DFT results

1. MgTiGeO5 (space group Amm2), +1.5% biaxial strain in the (100) plane: DFT-PBEsol a-axis length 9.779 Å, length of lattice vector b 3.733 Å, cell parameter along the c axis 9.877 Å, crystallographic density D_x 4.141 g/cm^3, mean nearest-neighbor separation 1.901 Å, shortest center-to-vertex distance in the Mg coordination polyhedron 1.973 Å
2. Ba2BiTaO6 (space group I4/m), +1.2% uniaxial strain along [001]: DFT (LDA) a-axis length 5.907 Å, cell parameter along the c axis 8.687 Å, crystallographic density D_x 8.332 g/cm^3, mean nearest-neighbor separation 2.159 Å, shortest center-to-vertex distance in the Ba coordination polyhedron 2.710 Å, longest Ba bond length in the first coordination shell 2.959 Å
3. Fe7Co4Ni3 (space group P4/mmm), -1% uniaxial strain along [001]: DFT-PBE a-axis length 2.711 Å, cell parameter along the c axis 21.94 Å, crystallographic density D_x 8.270 g/cm^3, mean nearest-neighbor separation 2.467 Å, shortest center-to-vertex distance in the Co coordination polyhedron 2.431 Å, longest Co bond length in the first coordination shell 3.041 Å
4. PdCoOS (space group R3m), +2% biaxial strain in the (11-20) plane: DFT-PBEsol a-axis length 3.047 Å, cell parameter along the c axis 19.45 Å, crystallographic density D_x 6.941 g/cm^3, mean nearest-neighbor separation 2.036 Å, longest O bond length in the first coordination shell 2.031 Å, strain component in the direction normal to (11-20) -2.017 %
5. Mn2Co3Ni3 (space group P-4m2): DFT-PBE a-axis length 3.563 Å, cell parameter along the c axis 6.983 Å, crystallographic density D_x 8.665 g/cm^3, mean nearest-neighbor separation 2.484 Å
6. ordered Si0.75Ge0.25O2 (space group Pmmm): DFT (r2SCAN) a-axis length 2.724 Å, length of lattice vector b 5.989 Å, cell parameter along the c axis 6.017 Å, crystallographic density D_x 4.819 g/cm^3, mean nearest-neighbor separation 1.781 Å, shortest center-to-vertex distance in the O coordination polyhedron 1.764 Å
7. Au2P3 (space group C2/m): DFT-PBE a-axis length 5.921 Å, length of lattice vector b 14.56 Å, cell parameter along the c axis 4.758 Å, crystallographic density D_x 8.283 g/cm^3, mean nearest-neighbor separation 2.281 Å, cell angle beta (conventional cell) 107.9 degrees [observed: a = 5.863, b = 14.439, c = 4.674 Å (X-ray diffraction, on the paper's own axes)]
8. NbMoCSi (space group R3m), -2.4% biaxial strain in the (11-20) plane: DFT (r2SCAN) a-axis length 3.099 Å, cell parameter along the c axis 18.81 Å, crystallographic density D_x 7.100 g/cm^3, mean nearest-neighbor separation 2.230 Å, shortest center-to-vertex distance in the C coordination polyhedron 2.085 Å, longest C bond length in the first coordination shell 2.179 Å
9. TaWMo2P4 (space group Pmm2), +1.6% biaxial strain in the (001) plane: DFT (r2SCAN) a-axis length 3.262 Å, length of lattice vector b 3.306 Å, cell parameter along the c axis 11.18 Å, crystallographic density D_x 9.372 g/cm^3, mean nearest-neighbor separation 2.483 Å, shortest center-to-vertex distance in the Mo coordination polyhedron 2.470 Å
10. TlSe-type TlInTe2 (space group I4/mcm), +1% biaxial strain in the (110) plane: DFT (LDA) a-axis length 8.286 Å, cell parameter along the c axis 7.107 Å, crystallographic density D_x 7.820 g/cm^3, mean nearest-neighbor separation 2.979 Å, shortest center-to-vertex distance in the Te coordination polyhedron 2.807 Å, longest Te bond length in the first coordination shell 2.812 Å [observed: unstrained TlInTe2 (I4/mcm): a = 8.494 Å]
11. CaMgNH (space group I41md): DFT-PBE a-axis length 4.634 Å, cell parameter along the c axis 10.12 Å, crystallographic density D_x 2.426 g/cm^3, mean nearest-neighbor separation 2.220 Å, shortest center-to-vertex distance in the Ca coordination polyhedron 2.321 Å, longest Ca bond length in the first coordination shell 2.666 Å
12. SnSi3C4 (space group P-43m), -1% biaxial strain in the (111) plane: DFT-PBEsol a-axis length 4.498 Å, crystallographic density D_x 4.582 g/cm^3, mean nearest-neighbor separation 1.924 Å, shortest center-to-vertex distance in the Si coordination polyhedron 1.900 Å, longest Si bond length in the first coordination shell 1.914 Å, strain component in the direction normal to (111) 0.318 %
13. AlBNP (space group Cm): DFT-PBEsol a-axis length 12.34 Å, length of lattice vector b 3.074 Å, cell parameter along the c axis 5.069 Å, crystallographic density D_x 2.906 g/cm^3, mean nearest-neighbor separation 1.788 Å, cell angle beta (conventional cell) 100.2 degrees
14. ScCd4 (space group I4/m): DFT-PBEsol a-axis length 6.744 Å, cell parameter along the c axis 4.564 Å, crystallographic density D_x 7.913 g/cm^3, mean nearest-neighbor separation 2.958 Å
15. ordered Hf0.2Ti0.8Se2 (space group P-3m1), -1.2% biaxial strain in the (0001) plane: PBE+D3(BJ) a-axis length 3.491 Å, cell parameter along the c axis 29.57 Å, crystallographic density D_x 6.168 g/cm^3, mean nearest-neighbor separation 2.560 Å, shortest center-to-vertex distance in the Se coordination polyhedron 2.542 Å, longest Se bond length in the first coordination shell 2.628 Å
16. PdPtGeSi (space group Pm): DFT-PBEsol a-axis length 5.643 Å, length of lattice vector b 3.593 Å, cell parameter along the c axis 6.079 Å, crystallographic density D_x 10.84 g/cm^3, mean nearest-neighbor separation 2.447 Å, cell angle beta (conventional cell) 90.41 degrees
17. Ga5Al3N8 (space group Cm), -1% uniaxial strain along [001]: DFT-PBEsol a-axis length 10.21 Å, length of lattice vector b 6.323 Å, cell parameter along the c axis 7.412 Å, crystallographic density D_x 5.120 g/cm^3, mean nearest-neighbor separation 1.910 Å, shortest center-to-vertex distance in the Ga coordination polyhedron 1.925 Å
18. half-Heusler MgCuBi: DFT-PBEsol a-axis length 6.336 Å, crystallographic density D_x 7.753 g/cm^3, mean nearest-neighbor separation 2.743 Å, shortest center-to-vertex distance in the Bi coordination polyhedron 2.743 Å, longest Bi bond length in the first coordination shell 2.743 Å [observed: a = 6.256 Å (cubic fluorite-like)]
19. TiSiO4 (space group P2), +1.5% uniaxial strain along [001]: DFT-PBEsol a-axis length 5.818 Å, length of lattice vector b 5.320 Å, cell parameter along the c axis 9.370 Å, crystallographic density D_x 2.404 g/cm^3, mean nearest-neighbor separation 1.675 Å, shortest center-to-vertex distance in the O coordination polyhedron 1.624 Å
20. ordered Zr0.75Ti0.25N (space group P4/mmm), +1.5% biaxial strain in the (001) plane: DFT-PBE a-axis length 3.252 Å, cell parameter along the c axis 8.967 Å, crystallographic density D_x 6.612 g/cm^3, mean nearest-neighbor separation 2.204 Å, shortest center-to-vertex distance in the N coordination polyhedron 2.170 Å, longest N bond length in the first coordination shell 2.314 Å
21. AuCuSn2 (space group Pnnm), +1% uniaxial strain along [010]: DFT (r2SCAN) a-axis length 5.263 Å, length of lattice vector b 7.362 Å, cell parameter along the c axis 4.321 Å, crystallographic density D_x 9.877 g/cm^3, mean nearest-neighbor separation 2.686 Å, shortest center-to-vertex distance in the Cu coordination polyhedron 2.631 Å
22. AgCuAuSn (space group F-43m): DFT-PBEsol a-axis length 6.481 Å, crystallographic density D_x 11.88 g/cm^3, mean nearest-neighbor separation 2.807 Å
23. Nb3Co3SnGeSi2 (space group Pm), +1% uniaxial strain along [100]: DFT (r2SCAN) a-axis length 6.223 Å, crystallographic density D_x 7.523 g/cm^3, mean nearest-neighbor separation 2.382 Å
24. CeFeCoGe2 (space group I-4m2): DFT-PBEsol a-axis length 3.998 Å, cell parameter along the c axis 9.895 Å, crystallographic density D_x 8.404 g/cm^3, mean nearest-neighbor separation 2.477 Å, shortest center-to-vertex distance in the Ce coordination polyhedron 3.111 Å, longest Ce bond length in the first coordination shell 3.180 Å
25. Ag2In2SSe3 (space group C2), -1.5% uniaxial strain along [100]: DFT (LDA) a-axis length 12.82 Å, length of lattice vector b 6.001 Å, cell parameter along the c axis 5.921 Å, crystallographic density D_x 5.824 g/cm^3, mean nearest-neighbor separation 2.501 Å, shortest center-to-vertex distance in the S coordination polyhedron 2.443 Å
26. rhombohedral BaTiO3, at 6 GPa: DFT-PBE a-axis length 5.656 Å, cell parameter along the c axis 6.950 Å, crystallographic density D_x 6.033 g/cm^3, mean nearest-neighbor separation 2.069 Å, shortest center-to-vertex distance in the Ba coordination polyhedron 2.776 Å, longest Ba bond length in the first coordination shell 2.894 Å [observed: BaTiO3 (R3m) at ambient pressure: a = 5.655, c = 6.953 Å (diffraction); BaTiO3 (phase not stated) at ambient pressure: density 6.02 g/cm³ (with 0.45 wt% Fe2O3)]
27. Ag2PbO2 (space group C2/c), +1.5% biaxial strain in the (001) plane: DFT-PBE a-axis length 8.929 Å, length of lattice vector b 9.266 Å, cell parameter along the c axis 6.269 Å, crystallographic density D_x 7.966 g/cm^3, mean nearest-neighbor separation 2.143 Å, shortest center-to-vertex distance in the Pb coordination polyhedron 2.280 Å [observed: Ag2PbO2 (C2/c): b = 8.704 Å (crystal structure refinement, on the paper's own axes)]
28. gamma-CaSO4 (space group P6222): DFT-PBEsol a-axis length 6.961 Å, cell parameter along the c axis 6.249 Å, crystallographic density D_x 2.586 g/cm^3, mean nearest-neighbor separation 1.630 Å [observed: a = 6.969, c = 6.303 Å (diffraction), density 2.48 g/cm³ (β-CaSO4 III (soluble anhydrite))]
29. Na2PtO2 (space group Immm), +1.5% uniaxial strain along [001]: DFT-PBE a-axis length 3.165 Å, length of lattice vector b 4.627 Å, cell parameter along the c axis 9.727 Å, crystallographic density D_x 6.366 g/cm^3, mean nearest-neighbor separation 2.180 Å, shortest center-to-vertex distance in the O coordination polyhedron 2.071 Å [observed: Na2PtO2 (Immm): a = 3.119, b = 4.585, c = 9.588 Å (diffraction, on the paper's own axes)]
30. ScAlO3 (space group C2/m), -1.5% biaxial strain in the (001) plane: DFT-PBE a-axis length 10.86 Å, length of lattice vector b 2.980 Å, cell parameter along the c axis 6.671 Å, crystallographic density D_x 3.809 g/cm^3, mean nearest-neighbor separation 1.918 Å, shortest center-to-vertex distance in the Al coordination polyhedron 1.799 Å [observed: unstrained ScAlO3 (perovskite, Pnma): density 4.28 g/cm³]
31. Pt2Pd2GeSi3 (space group Pm), -1% biaxial strain in the (001) plane: DFT-PBEsol a-axis length 5.556 Å, length of lattice vector b 3.526 Å, cell parameter along the c axis 6.091 Å, crystallographic density D_x 10.58 g/cm^3, mean nearest-neighbor separation 2.433 Å, shortest center-to-vertex distance in the Pt coordination polyhedron 2.419 Å
32. ordered Sn0.375Si0.625 (space group Amm2): DFT-PBEsol a-axis length 4.138 Å, length of lattice vector b 8.199 Å, cell parameter along the c axis 11.77 Å, crystallographic density D_x 4.131 g/cm^3, mean nearest-neighbor separation 2.466 Å